r²SCAN+rVV10 gives RuSbS in P21/c a V/N of 18.3 Å³/atom.
r²SCAN gives Sm6RuO12 in R-3 a V/N of 14.4 Å³/atom.
HSE06+D3 gives BiAl₂Se₄ in P4/nnc a V/N of 25.2 Å³/atom.
r²SCAN+rVV10 predicts that Ag₂HgSnTe₄ in I-42m has a V/N of 33.4 Å³/atom.
r²SCAN gives TiGaAl2 in P4/mmm a V/N of 15.3 Å³/atom.
r²SCAN gives HfTiSb in Pnma a V/N of 20.2 Å³/atom.
r²SCAN predicts that LaNi₂P₂ in I4/mmm has a V/N of 15.4 Å³/atom. As measured, it has a volume of 15.47 Å³/atom (diffraction).
r²SCAN+rVV10 predicts that KCd₂Br₅ in P2₁/m has a V/N of 33.2 Å³/atom.